Calculations on the (112) surface of Ga2GeSe (P-4m2) with r²SCAN+rVV10 yield a surface energy per unit area of 0.7 J/m^2.

Calculations on Ca2Sb2O7 (Imma) with HSE06 yield a mean atomic volume of 13 Å³ per atom. Experiment gives Ca2Sb2O7 (Fd-3m) a volume of 12.27 Å³/atom (diffraction).

With r²SCAN+rVV10, we obtain for GaAl2N3 (Cm) a bulk elastic modulus of 209 GPa.

With r²SCAN+rVV10, we obtain for Y₂AuTe (Cmcm, #63) a magnetic moment of 0.0 μB/atom.